DFT results

When Mg2Al5 in C2/m is calculated with DFT (LDA), the calculated Eg is 0.00 eV.
When MoO6W in P4/mmm is calculated with DFT-PBEsol, the mean density of states in a window of roughly ±0.2 eV centred on EF is 0.087 states/eV per atom, the polycrystalline shear modulus in the Voigt-Reuss-Hill approximation is 124.4 GPa, the aggregate Young's modulus Y (VRH) is 317.4 GPa, the elastic constant C11 is 615.2 GPa, the elastic constant C12 is 47.01 GPa and the elastic constant C13 is 47.11 GPa.
When a two-dimensional crystal of SSeTi (strained +2% along both in-plane axes) is calculated with GFN1-xTB (tight binding), the lowest zone-centre optic mode frequency (negative when imaginary) is 155.3 cm-1.
We ran CHGNet 0.3.0 (machine-learned potential) on Ga2O3 in R-3 (cell parameters taken from Al2O3) and found that its elastic constant C44 is 76.36 GPa, its Poisson's ratio (Hill) is 0.372, its polycrystalline P-wave velocity is 7.857 km/s, its shear sound speed (polycrystalline) is 3.549 km/s and its θD^el is 568.4 K. When unstrained Ga2O3 (C2/m) is measured, the Debye temperature is 738 K. When unstrained Ga2O3 (β, C2/m) is measured, the Poisson's ratio is 0.295 (single crystal).
We ran DFT-PBEsol on MgTe4Zn3 in Pm and found that its average distance from the Te site to its 4 nearest neighbors is 2.671 Å.
When O2SnZn in P4mm is calculated with PBE+D3(BJ), the volume is 16.7 Å^3/atom.
We ran SevenNet-0 (machine-learned potential) on Mn2Nb2ScTa in Imm2 and found that its lowest zone-centre optic mode frequency (negative when imaginary) is -40.97 cm-1.
We ran PBE+U on Na3Mn2SbO6 in C2/m and found that its E_form is -2.04 eV atom⁻¹.
We ran PW91 on Al2Nb in I4/mmm and found that its calculated Eg is 0.00 eV.
When La4MnO7 in P63mc is calculated with PBE+U, the E_form is -3.40 eV atom⁻¹.
We ran PBE+D3(BJ) on HfPtSe6Sn in P3m1 (under uniaxial strain of -1% in the [1-100] direction) and found that its E_strain is 0.799 meV/atom and its uniaxial stress (tension positive) is -1.078 GPa.
We ran PET-MAD-S 1.6 (machine-learned potential) on Hf2Si4TiZr in Pm (+1.5% (001) biaxial strain) and found that its E_strain is 5.846 meV/atom and its avg. in-plane stress (+ = tension) is 3.678 GPa.
When CoAgC2 in Amm2 is calculated with DFT-PBE, the calculated Eg is 0.00 eV.
When MoSSe in P-3m1 (+2.4% (0001) biaxial strain) is calculated with DFT-HSE06 (remark: doubtful: the step to a band edge, which was taken from another method's bands, may not hold here), the calculated Eg is 0.99 eV. Measurements on MoSSe (Janus 1H monolayer, P3m1) find an optical gap of 1.75 eV (monolayer, 77 K, photoluminescence).
When KAlTe2 in I4/mcm (+2% biaxial strain in the (001) plane, other dimensions held) is calculated with DFT-PBEsol, the ⟨dNN⟩ is 2.856 Å, the shortest center-to-vertex distance in the Al coordination polyhedron is 2.658 Å and the longest Al–X distance (X = first-shell neighbor) is 2.658 Å.
We ran DFT-HSE06 on rock-salt BrRb and found that its calculated Eg is 5.33 eV. In experiments on it, the band gap is 7.4 eV (rocksalt).
When BaO2PbS in P4/mmm (external pressure of 1.5 GPa) is calculated with DFT-PBE, the relative volume variation is -2.071 %.
We ran rSCAN on Al5As3P2 in Imm2 (remark: doubtful: it includes the strain energy of another functional's geometry) and found that its E_form is -0.69 eV atom⁻¹.
When CdHfIn2O6 in P-6m2 is calculated with DFT (LDA), the volume is 13.3 Å^3/atom.
When MgCd2Zn5Se8 in P3m1 is calculated with DFT-PBE, the orientationally averaged effective hole mass (harmonic average) is 0.363 mₑ.
We ran PET-OMat-S (machine-learned potential) on ReRuTi2 in Fm-3m and found that its lowest zone-centre optic mode frequency (negative when imaginary) is 169.1 cm-1.
We ran SCAN on a two-dimensional crystal of Pt3SSe4Te (uniaxially strained by +0.8% along a shortest lattice vector) (remark: doubtful) and found that its E_vac − E_CBM is 4.57 eV.
We ran AM05 on AgH8Li3N4 in I-4 (+3% (001) biaxial strain) and found that its orientationally averaged effective hole mass (harmonic average) is 2.529 mₑ, its E_strain is 2.026 meV/atom and its avg. in-plane stress (+ = tension) is 1.150 GPa.
We ran PET-MAD-S 1.6 (machine-learned potential) on TaTe4 in P4/mcc (-1.2% biaxial strain in the (001) plane) (remark: without LO-TO splitting) and found that its maximum zone-center phonon frequency (no LO-TO splitting) is 167 cm-1.